First-principles data

ordered PdSi0.5Ge0.5 in Pmc2_1, 3 + 3 superlattice
functional: DFT-PBEsol
E_form: -0.57 eV atom⁻¹

fcc palladium
functional: DFT-PBEsol
average volume per atom: 14.5 Å3/atom
experiment: volume = 14.71 Å³/atom (diffraction)